Tb3CoGaS7 (P63): theory against experiment

Lattice constant c
- calculated, PBE: 6.18 Å
- expt.: 6.079 Å (powder XRD)
- expt.: 6.097 Å (173 K, X-ray diffraction)

Volume
- calculated, PBE: 20.38 Å³/atom
- calculated, r2SCAN: 20.54 Å³/atom
- expt.: 20.37 Å³/atom (173 K, diffraction)

Lattice constant a
- calculated, PBE: 9.561 Å
- expt.: 9.622 Å (173 K, X-ray diffraction)
- expt.: 9.584 Å (powder XRD)